DFT results

[r²SCAN+D3(BJ)] C14H12Br4 in P-1, under 0.5 GPa pressure: average volume per atom = 11.7 Å³ per atom; vs lab value: C14H12Br4 (P-1) at ambient pressure: volume = 12.28 Å³/atom (100 K, diffraction)
[PBEsol] CsRbMgPb in Ama2: DOS within ~0.2 eV of EF = 0.449 states/eV per atom
[PBEsol] Pt5NiZn4 in P4/mmm: DOS within ~0.2 eV of EF = 0.583 states/eV per atom, spin polarization near the Fermi level = -39.24 %, maximum local spin moment = 0.636 μB
[LDA] Fe2Pt6CuAg in Cm: magnetic moment per atom = 0.76 Bohr magnetons per atom
[PET-OMat-S (machine-learned potential)] Sc2Al3P3S3 in Pmm2 (remark: without LO-TO splitting): highest optical phonon frequency at Γ = 451 cm-1
[mBEEF] CrBi3Se6S2 in C2/m, at the lattice parameters of CrSb3Se6S2: DOS within ~0.4 eV of EF = 0.469 states/eV per atom, spin polarization near the Fermi level = 11.87 %, maximum local spin moment = 2.867 μB
[PET-OMat-S (machine-learned potential)] Ru5Pt2Si2Ge2 in P3m1: bulk modulus B = 190 GPa
[PBEsol] Zr3SiO8 in I-42m: reciprocal of the direction-averaged inverse hole effective mass = 2.024 m_e, isotropic shear modulus μ (Hill approximation) = 39.66 GPa, VRH Young's modulus = 112.4 GPa, elastic stiffness c11 = 365.9 GPa, elastic stiffness c12 = 220.7 GPa
[HSE06] Cd2STe in Amm2: calculated Eg = 0.00 eV
[r2SCAN] Ge4SnS2Se3 in R-3m: average volume per atom = 22.0 Å³ per atom
[LDA] Ta5Nb4 in I4/mmm (remark: doubtful: it includes the strain energy of another functional's geometry): E_f = 0.02 eV per atom
[vdW-DF-C09] AgSnSb in P3m1, +0.5% biaxial strain in the (0001) plane (remark: doubtful: it relaxed to a cell whose proportions differ from the given one's by over 8%): DOS within ~0.2 eV of EF = 0.505 states/eV per atom, mean carrier speed at the Fermi energy = 9.011 10⁵ m/s, strain energy per atom = 0.240 meV per atom, mean in-plane stress σ∥ (positive = tensile) = 0.128 GPa
[PET-OMat-S (machine-learned potential)] LaMnGe in P4/nmm: average volume per atom = 22.0 Å³ per atom
[r2SCAN] CsRbPdSe2 in C2/m, ordered C2/m structure with 71% unlike-atom pairs: average volume per atom = 31.3 Å³ per atom
[LDA] Tl2SnCl6 in Fm-3m: reciprocal of the direction-averaged inverse hole effective mass = 0.811 m_e
[PBEsol] V6CSe2 in C2/m: E_f = -0.46 eV per atom